The (110) surface of Y4RuPt3 (P4/mmm) (9.7 Å film) was studied in r2SCAN+SOC (remark: doubtful), where its density of states within about 0.2 eV of the Fermi level equals 0.547 states/eV per atom.

Within N12, the (10-10) surface of La3FeGa3Ge2 (P-62m) (6.2 Å film) (remark: doubtful: it includes the strain energy of another functional's geometry) is found to have a surface energy of 1.05 J/m2.

Sc5CuS8 (F-43m) was studied in HSE06 hybrid DFT, where its calculated widest gap near the Fermi level equals 2.108 eV and its calculated gap between filled and empty levels equals 2.108 eV.

Lanthanum-site potassium in LaNiO2 (P4/mmm) (substitution level 1/8) was studied in HSE06 hybrid DFT, where its net spin moment of the cell equals 5.929 μB and its largest spin moment on one atom equals 0.829 μB.

Within r2SCAN+SOC, tin-site silver in L12 Pt3Sn (substitution level 1/8) is found to have a density of states within about 0.4 eV of the Fermi level of 0.442 states/eV per atom.

a MgNi5(100) slab (Cmmm) (10.7 Å thick layer) was studied in WC (remark: doubtful: it includes the strain energy of another functional's geometry), where its surface energy equals 2.45 J/m2.

Within DFT (PBEsol), a WTi2O6(10-10) slab (P-31m) (12.9 Å thick layer) (remark: doubtful: the cell isn't fully relaxed) is found to have a density of states within about 0.2 eV of the Fermi level of 0.658 states/eV per atom, a spin polarisation near the Fermi level of -0.19 % and a largest spin moment on one atom of 0.339 μB.

Within r2SCAN meta-GGA, neutral interstitial antimony in Nb4GeC2Sb (P-6m2) (32-atom supercell, elemental reference states) (remark: doubtful) is found to have a defect formation energy of 3.93 eV.

Within SevenNet-0+D3(BJ) (machine-learned potential), a 2D sheet of C2N2H5Cl (Cmc21) (2L) is found to have a cleavage energy of 0.19 J/m2.

MnPdO4 (C2/m) was studied in PBEsol+DMFT (remark: not the ground state), where its largest lasting moment of a d shell in the paramagnet equals 2.945 μB and its largest instantaneous moment of a d shell equals 3.147 μB.

As substituting for S in Be2SSe (P-4m2) (1 in 16) was studied in r2SCAN meta-GGA, where its substitution energy equals 3.31 eV.

Within DFT-LDA, a neutral zinc vacancy (site 2 of 2) in TaIrZn2 (I-4m2) (32-atom supercell, elemental reference states) (remark: doubtful: it includes the strain energy of another functional's geometry) is found to have a defect formation energy of 1.40 eV.

Within HISS, the (100) surface of CsRbTlSb (Imm2) (4.6 Å film) is found to have a calculated smallest direct gap of 1.187 eV.

VRu2Si (P4/mmm) was studied in DFT (PBEsol), where its density of states within about 0.4 eV of the Fermi level equals 1.033 states/eV per atom, its spin polarisation near the Fermi level equals 27.81 % and its largest spin moment on one atom equals 0.481 μB.

Within r2SCAN+rVV10, a BaGeOsO6(11-20) slab (P312) (10.3 Å thick layer) is found to have an ionization energy of 5.61 eV.

Within mTASK, fluorine-site oxygen in CsScHgF6 (P312) (dopant: O, 16.7%) is found to have a net spin moment of the cell of 1 μB and a largest spin moment on one atom of 0.847 μB.

Within TM, tantalum-site hafnium in TlTaF6 (Fm-3m) (substitution level 1/4) (remark: doubtful) is found to have a net spin moment of the cell of 1 μB and a largest spin moment on one atom of 0.166 μB.

Within PET-OMat-S (machine-learned potential), Fe substituting for Cu (site 3 of 3) in TiCu3Zn4 (P4/mmm) (1 in 12) is found to have a substitution energy of 0.96 eV.

Within HSE06 hybrid DFT, Si substituting for As (site 1 of 2) in TaNbAsP (Cc) (1 in 8) is found to have a substitution energy of 0.96 eV.

Within HSE06 hybrid DFT, the (010) surface of HgSnS (P21/m) (6.0 Å film) (remark: doubtful) is found to have an ionization energy of 5.09 eV.

Within PET-OMat-S (machine-learned potential), the (010) surface of LaFe2C2 (Fddd) (4.3 Å film) is found to have a surface energy of 1.01 J/m2.

Cu substituting for Ga in zinc-blende GaAs (F-43m) (1 in 16) was studied in r2SCAN meta-GGA, where its lattice constant a equals 5.651 Å, its mean distance from the doped site to its 4 nearest neighbours equals 2.363 Å and its change in volume per atom equals -0.823 %.

Within SevenNet-0 (machine-learned potential), TaNbAgF12 (P1) (remark: doubtful: it includes the strain energy of another functional's geometry) is found to have an energy of formation of -2.67 eV/atom.

In experiments on CrPt3 (Pm-3m), the net moment is 0.63 μB/atom (from the magnetisation, on an annealed alloy). Within DFT (PBEsol), L12 CrPt3 is found to have a net moment of 0.67 μB/atom.